Calculated properties

compound  symmetry  system  theory  result  expt.
InAl2P2As  P3m1  -  PET-OMat-S (machine-learned potential)  elastic tensor component C44 31.69 GPa  -
rhombohedral BTO  R3m  -1% (0001) biaxial strain  PBEsol  elastic strain energy 2.836 meV per atom; ⟨σ∥⟩ (tension positive) -3.468 GPa  -
Zr2Ni2Ge3Si  Pm  -  LDA  minimum first-shell distance around Si 2.326 Å; maximum first-shell Si–neighbour separation r_max 2.797 Å  -
ZrMg3  Pm-3m  -  LDA  ΔHf 0.05 eV/atom  -
SrZrRu2Si2  P4mm  -  MACE-MPA-0 (machine-learned potential)  ΔHf -0.59 eV/atom  -
TaNbO5  Pm  -  optB88-vdW  atomic volume 14.0 Å^3/atom  -
CdHgSe2  P3m1  -  PBEsol  density 6.836 g/cm³; nearest-neighbor distance averaged over all atoms 2.645 Å; a 4.325 Å; length of lattice vector c 21.19 Å; average distance from the Se site to its 4 nearest neighbors 2.648 Å  -
Janus SnSSe  P3m1  +2.4% (0001) biaxial strain  HSE06@PBE  theoretical bandgap 1.20 eV  SnSSe (alloy, P-3m1): band gap = 1.59 eV (nanostructure, diffuse reflectance)